Q: What does SevenNet-0 (machine-learned potential) give for TaTe$_{4}$ (tantalum tetratelluride) (space group P4/mcc)?
A: The V/N is 31 Å³ per atom.
Measurements on TaTe4 (P4cc) find a volume of 28.89 Å³/atom (diffraction).

Q: What does HSE06@PBE give for 3R-molybdenum(IV) telluride (space group R3m)?
A: The calculated smallest valence-to-conduction band gap at the same k-point is 1.591 eV.
In the lab, MoTe2 (P63/mmc) shows a smallest direct gap of 1.03 eV (room-temperature photoluminescence).

Q: What does PBE give for the (110) face of gray tin (elemental tin) (slab thickness 4.6 Å, H-passivated)?
A: The ionization potential is 4.9 eV.

Task: estimate the PW91 result for zinc-blende SiGe (space group F-43m).
Answer: V/N 22 Å³ per atom

Task: estimate the PBEsol result for a (110)-oriented Al2 Ni1 Ru1 surface (space group P4/mmm) (thickness t = 6.3 Å).
Answer: specific surface energy 2.2 J m⁻²

Task: estimate the PBE result for the (11-20) surface of AgCrSe2 (space group R3m) (3.8 Å film).
Answer: specific surface energy 0.3 J m⁻²

Q: What does PBE give for a Zn$_{\mathrm{Al}}$ center in vanadium aluminium carbide MAX phase (1 out of 8)?
A: The density of states within about 0.4 eV of the Fermi energy is 0.580 states/eV per atom.

Q: What does PBE give for a (10$\bar{1}$0)-oriented ordered Ta$_{0.5}$Nb$_{0.5}$C surface (space group R$\bar{3}$m) (thickness t = 5.5 Å)?
A: The density of states within about 0.2 eV of the Fermi energy is 0.385 states/eV per atom.